Simulation summary

We ran HSE06@PBE on InAl2GaS6 [R3] and found that its calculated minimum direct band gap is 2.979 eV.
When Ga₂AlBAs₄ [Pm, no. 6] (at 1.5 GPa) is calculated with GLLB-SC, the calculated minimum direct band gap is 1.053 eV.
We ran GGA-PBEsol on Cd₂GeSiO₆ [R3, no. 146] and found that its calculated minimum direct band gap is 2.173 eV.
We ran HSE06@PBE on SnSiO₄ [Fmmm, no. 69] and found that its calculated minimum direct band gap is 4.274 eV.
We ran HSE06@PBE on BaSnF₄ [R3̄m, no. 166] (cell parameters taken from SrSnF₄) and found that its calculated minimum direct band gap is 4.811 eV.
We ran GW (G0W0 from PBEsol) on GeSi₃ [Cmcm, no. 63] (ε_[001] = +3%, uniaxial) and found that its calculated minimum direct band gap is 0.716 eV.
We ran GW (G0W0 from PBE) on antifluorite Rb2S [Fm-3m] and found that its calculated minimum direct band gap is 4.040 eV.
When CdZnSSe [Pmm2, no. 25] (at 1.5 GPa) is calculated with LDA (VWN), the calculated minimum direct band gap is 0.827 eV. When Cd0.5Zn0.5S0.5Se0.5 (wurtzite, P63mc) is measured, the band gap is 2.43 eV (film, 300 K, optical transmission).
We ran rSCAN on PbSn4Te5 [I4/mmm] (+1% biaxial strain in the (100) plane) and found that its calculated minimum direct band gap is 0.315 eV.
We ran HSE06@PBE on a two-dimensional structure of CdPb₅O₆ and found that its calculated minimum direct band gap is 3.282 eV.
We ran GGA-PBE on HfSSe [P3m1, no. 156] (under biaxial strain of +1% in the (0001) plane) and found that its calculated minimum direct band gap is 1.574 eV.
When HgZnTe₂ [R3m, no. 160] is calculated with RPBE (remark: doubtful: the gap is so narrow that the bands may be crossed or inverted), the calculated minimum direct band gap is 0.052 eV.